DFT results

According to PET-OMAD-S (machine-learned potential), indium (space group P6_3/mmc) has a V/N of 25.6 Å³ per atom. Measurements on In (I4/mmm) find a volume of 26.14 Å³/atom (diffraction).
At the r²SCAN level, Zr3Pd4In2 (space group P-3m1) shows a V/N of 18.4 Å³ per atom.
According to LDA, rock-salt indium(III) arsenide (space group Fm-3m) has a V/N of 21.9 Å³ per atom. In experiments on InAs (F-43m), the volume is 27.79 Å³/atom (diffraction).
According to PET-OMat-S (machine-learned potential), Hf2Ga3 (space group Cmcm) has a V/N of 18.0 Å³ per atom. In the lab, Hf2Ga3 (Fdd2) shows a volume of 17.53 Å³/atom (diffraction).
At the MACE-MPA-0 (machine-learned potential) level, Pb4Sn2Se5Te (space group P3m1) (at 4 GPa) shows a V/N of 28.0 Å³ per atom.
At the r²SCAN level, Au2Al2SeTe3 (space group C2) shows a V/N of 28.6 Å³ per atom.
At the r²SCAN level, Ca2Rh2Zn (space group Immm) shows a V/N of 20.0 Å³ per atom.
At the MACE-MPA-0 (machine-learned potential) level, PbGeSeO6 (space group P312) (-0.75% uniaxial strain along [0001]) shows a V/N of 13.3 Å³ per atom.